DFT results

| Compound | Space group | System | Theory | Remark | Result | measured |
|---|---|---|---|---|---|---|
| Ca2CrFO3 | P4/nmm, tetragonal | - | PBE+U | - | net moment 0.00 μB per atom | - |
| AgHf2 | I4/mmm, tetragonal | - | PET-OMat-S (machine-learned potential) | - | volume 20.7 Å³ per atom | - |
| Cu2Sc | P6/mmm, hexagonal | under 3 GPa | PBEsol | - | density of states within about 0.2 eV of the Fermi level 0.726 states/eV per atom; mean Fermi velocity 4.493 10⁵ m/s | - |
| Ge3Si2Sn | I-4m2, tetragonal | - | PBE | - | lowest optical phonon at the zone centre (negative if imaginary) 59.77 cm⁻¹ | - |
| Ag5CuSn2 | Pmm2, orthorhombic | biaxial ε∥ = -2%, (010) plane | vdW-DF-cx | doubtful | energy relative to the unstrained cell 6.629 meV/atom | - |
| Ga2AlN3 | P3m1 | at 9 GPa | GLLB-SC | - | hole mass (harmonic mean over directions) 0.677 m_e | - |
| Hf2VN3 | P2/m | -1.2% biaxial strain in the (001) plane | PBEsol | - | net moment 0.19 μB per atom | - |
| Fe2PtNi | Pmmm | +1.2% uniaxial strain along [010] | PBEsol | - | lattice constant a 2.601 Å; lattice constant b 3.660 Å; lattice constant c 5.126 Å; density 12.44 g/cm³; mean distance to the nearest neighbour 2.481 Å; shortest distance from Pt to its first shell of neighbours 2.563 Å | - |
| delta-AlLiO2 | - | - | LDA | - | mean electron mass 0.46 electron masses | - |
| GeO8Si2Sn | P3, trigonal | - | HSE06@PBE | - | theoretical band gap 4.58 eV | - |
| CdO8V4Zn | F-43m, cubic | - | PBE | - | net moment 0.29 μB per atom | - |
| Mg2O4Si | P-3m1, trigonal | - | PBE | - | theoretical band gap 4.80 eV | Mg2O4Si (Pnma): optical gap 8.4 eV (optical absorption and reflectivity) |
| BiO3Ru | R3c, rhombohedral | - | PBE | - | density of states within about 0.2 eV of the Fermi level 0.618 states/eV per atom | - |
| Ag2AlLi | P4/mmm, tetragonal | biaxial ε∥ = +0.5%, (001) plane | PBE | - | volume 16.1 Å³ per atom | unstrained Ag2AlLi (Fm-3m): volume 15.74 Å³/atom (diffraction) |
| Bi3SbY4 | Pm-3m, cubic | applied [110]–[001] shear of +4.5% | LDA | - | shear stress 0.811 GPa | - |
| Cl2Sr | Pnnm, orthorhombic | same cell size and shape as CaCl2 | LDA | without LO-TO splitting | top optical phonon 278 cm⁻¹ | - |
| ScGe2SbTe5 | P3m1 | -0.75% biaxial strain in the (0001) plane | rev-vdW-DF2 | - | lattice constant a 4.183 Å; lattice constant c 17.16 Å; density 6.067 g/cm³; mean distance to the nearest neighbour 2.924 Å; shortest distance from Ge to its first shell of neighbours 2.898 Å; longest distance from Ge to its first shell of neighbours 3.088 Å | - |
| MoS4Zr | P-6m2, hexagonal | [11-20] axis strained uniaxially by -1.5% | PBE+D3(BJ) | - | energy relative to the unstrained cell 1.704 meV/atom; uniaxial stress, positive in tension -2.005 GPa | - |
| Hf3N8Sn3 | R3, rhombohedral | - | PBE0@PBE | - | theoretical smallest direct gap 2.985 eV | - |
| Tb6Co2Sn | Immm | - | PBE | - | lattice constant a 9.427 Å; lattice constant b 9.716 Å; lattice constant c 9.997 Å | - |
| YLuSi2O7 | C2/m | -1.5% biaxial strain in the (100) plane | r2SCAN | - | longest distance from Y to its first shell of neighbours 2.310 Å; strain normal to the (100) plane 1.673 % | - |
| ordered Ta0.4Nb0.6C | R-3m, rhombohedral | - | r2SCAN | - | density of states within about 0.2 eV of the Fermi level 0.339 states/eV per atom | - |
| ZrSiC2 | P63mc | - | optB88-vdW | - | mean electron mass 0.50 electron masses | - |
| YScInN3 | P3m1 | - | r2SCAN | - | elastic constant C33 357.7 GPa; elastic constant C44 93.35 GPa; Poisson's ratio (Hill average) 0.254; longitudinal speed of sound in a polycrystal 7.308 km/s; transverse speed of sound in a polycrystal 4.198 km/s; elastic Debye temperature 591.7 K | - |
| PdSi | P2_13, cubic | - | PBE | - | density of states within about 0.2 eV of the Fermi level 0.321 states/eV per atom | - |
| CoCu | Cmmm, orthorhombic | under 20 GPa | r2SCAN | - | theoretical band gap 0.00 eV | - |
| CaNaSb | P4/nmm, tetragonal | - | MACE-MPA-0 (machine-learned potential) | - | lowest optical phonon at the zone centre (negative if imaginary) -38.92 cm⁻¹ | - |
| Al7Pd3 | Im-3m, cubic | - | PET-OMat-S (machine-learned potential) | - | lowest optical phonon at the zone centre (negative if imaginary) 60.48 cm⁻¹ | - |
| O3PbTi | Amm2, orthorhombic | (001) in-plane biaxial strain of +1.5%, no out-of-plane cell relaxation | SevenNet-l3i5 (machine-learned potential) | - | energy relative to the unstrained cell 5.354 meV/atom; mean in-plane stress, positive in tension 4.212 GPa | - |
| Mg2S3SeZn2 | P3m1, trigonal | - | revPBE+SOC | - | theoretical band gap 2.07 eV | - |
| ordered Sc0.75Ga0.25N | P-6m2, hexagonal | - | PBE | - | density 4.159 g/cm³; mean distance to the nearest neighbour 2.113 Å; lattice constant a 3.660 Å; lattice constant c 8.968 Å; mean distance from the Sc site to its 4 nearest neighbours 2.139 Å | - |
| GeSb2Se4 | I-4m2, tetragonal | under 1 GPa | PET-MAD-S 1.6 (machine-learned potential) | - | volume 25.8 Å³ per atom | - |